First-principles data

We ran LAK on Ag3PSe4 (Pmn21) and found that its computed Eg^dir is 1.300 eV. When Al3VO4Cl4 (Fmm2, orthorhombic) is calculated with r2SCAN+D3(BJ)-ATM, the volume is 15 A^3/atom. We ran r²SCAN on SrSn2Br5Cl (Cm, monoclinic) (on the lattice of SrPb2Br5Cl) (remark: without LO-TO splitting) and found that its highest phonon wavenumber at q = 0 (without LO–TO splitting) is 183 1/cm. When LaNi3Cu2 (P6/mmm, hexagonal) (-1.2% biaxial strain in the (0001) plane) is calculated with HSE06, the DOS near EF (about ±0.2 eV) is 0.312 states/eV per atom, the E_strain is 3.258 meV atom⁻¹ and the avg. in-plane stress (+ = tension) is -3.134 GPa. When LiPbSb (F-43m, cubic) is calculated with PET-MAD-S 1.6 (machine-learned potential) (remark: doubtful: the cell is unstable against strain in DFT), the elastic tensor component C11 is 29.16 GPa, the elastic tensor component C12 is 31.98 GPa and the elastic tensor component C44 is -3.84 GPa. When GaAl3N4 (P-4m2, tetragonal) is calculated with HSE06, the computed VBM–CBM gap is 4.5 eV. Experiment gives Al0.75Ga0.25N (alloy, wurtzite, P63mc) a band gap of 5.25 eV (film, 300 K, deep-UV photoluminescence). We ran r²SCAN on Fe2CoIr6 (P-31m, trigonal) (+4.5% biaxial strain in the (0001) plane) and found that its volume is 14 A^3/atom. We ran GFN1-xTB (tight binding) on brookite titanium dioxide (Pbca, orthorhombic) (-1.6% uniaxial strain along [001]) and found that its E_strain is 1.560 meV atom⁻¹ and its applied uniaxial stress (σ > 0 for tension) is -3.240 GPa. We ran PBEsol on silicon carbide (I212121, orthorhombic) (+0.5% biaxial strain in the (001) plane) and found that its computed VBM–CBM gap is 0.0 eV. Measurements on unstrained SiC (4H, P63mc) find a band gap of 3.29 eV. We ran r²SCAN on YZr2NbO8 (I-4, tetragonal) and found that its electron effective mass m* is 2.05 m₀. When Hf2Ge (I4/mcm, tetragonal) is calculated with r2SCAN+SOC, the E_f is -0.7 eV per atom. We ran PBEsol on WPtAg (P4/nmm, tetragonal) (-2.4% biaxial strain in the (001) plane) and found that its computed VBM–CBM gap is 0.0 eV. When LiNbPtCd (F-43m, cubic) is calculated with PBEsol+DMFT, the largest local d moment surviving at long times in the paramagnet is 0.061 μB and the maximum instantaneous local moment of a d shell is 1.815 μB. We ran HSE12+SOC on TiZn2Ge (C2/m) and found that its volume is 15 A^3/atom. We ran SCAN on scheelite-type YVO4 (I41/a) (remark: doubtful: it includes the strain energy of another functional's geometry) and found that its E_f is -3.4 eV per atom. We ran r²SCAN on Na3AuI2 (I4/mmm) and found that its lowest optical-branch frequency at the BZ center (negative for an imaginary mode) is 22.64 1/cm, its average ε∞ is 3.844, its long-wavelength refractive index n∞ averaged over polarisation directions is 1.961 and its signed birefringence (nε − nω) is -0.029. When CaSnTe2 (P4/mmm) is calculated with PBEsol, the electron effective mass m* is 0.10 m₀. When EuAg3Ga (I4mm, tetragonal) is calculated with r²SCAN, the bulk modulus B0 is 65 GPa. When LiSbS2 (Pnma, orthorhombic) is calculated with SevenNet-0+D3(BJ) (machine-learned potential), the E_f is -0.8 eV per atom. We ran B1WC on rubidium hexabromotitanate(IV) (I4/m, tetragonal) (on the lattice of Rb2ZrBr6) and found that its computed VBM–CBM gap is 2.6 eV. When SnGe (R-3m, rhombohedral) (-1% biaxial strain in the (0001) plane) is calculated with GFN1-xTB (tight binding), the volume is 28 A^3/atom. We ran r²SCAN on tetracobalt nitride (Pm-3m, cubic) (+3% biaxial strain in the (111) plane, other dimensions held) and found that its ⟨dNN⟩ is 2.041 Å, its shortest Co–neighbor distance in the first coordination shell is 1.889 Å and its longest Co–neighbour distance in the first coordination sphere is 2.698 Å. When V2O5 (C2/m) is calculated with PBEsol, the lowest optical-branch frequency at the BZ center (negative for an imaginary mode) is -152.6 1/cm. When ScMnCuPt (F-43m, cubic) is calculated with HISS, the magnetization M is 1.1 μ_B/atom. When TaCu (P-6m2) (on the lattice of TaAl) is calculated with PBEsol, the DOS near EF (about ±0.2 eV) is 0.667 states/eV per atom, the average electron speed at the Fermi level is 4.042 10⁵ m/s, the ħω_p (directional average) is 4.482 eV, the in-plane Drude plasma frequency is 4.548 eV, the Drude ħω_p (c-axis component) is 4.346 eV and the ρ × λ (directional average) is 11.65 10⁻¹⁶ Ω m². When La2Ag3In (Cm) is calculated with BLYP, the DOS near EF (about ±0.2 eV) is 0.759 states/eV per atom. We ran HSE06 on Dy2CN2O2 (P-3m1, trigonal) and found that its magnetization M is 1.4 μ_B/atom. When In2AlGa3P6 (P1) is calculated with r2SCAN+D3(BJ)-ATM (remark: doubtful: it includes the strain energy of another functional's geometry), the E_f is -0.5 eV per atom. We ran rVV10 on HfSnS2Te2 (P-3m1, trigonal) and found that its bulk modulus B0 is 34 GPa. We ran PBEsol on Au3TaS3Te (R3m, rhombohedral) and found that its Debye temperature from elastic constants is 177.9 K. We ran PET-MAD-S 1.6 (machine-learned potential) on SrAl2GaGe (Imm2, orthorhombic) and found that its lowest optical-branch frequency at the BZ center (negative for an imaginary mode) is 46.10 1/cm. When Ag4Zn2InGa (Cmmm, orthorhombic) (-0.75% uniaxial strain along [001]) is calculated with PET-MAD-S 1.6 (machine-learned potential), the volume is 17 A^3/atom.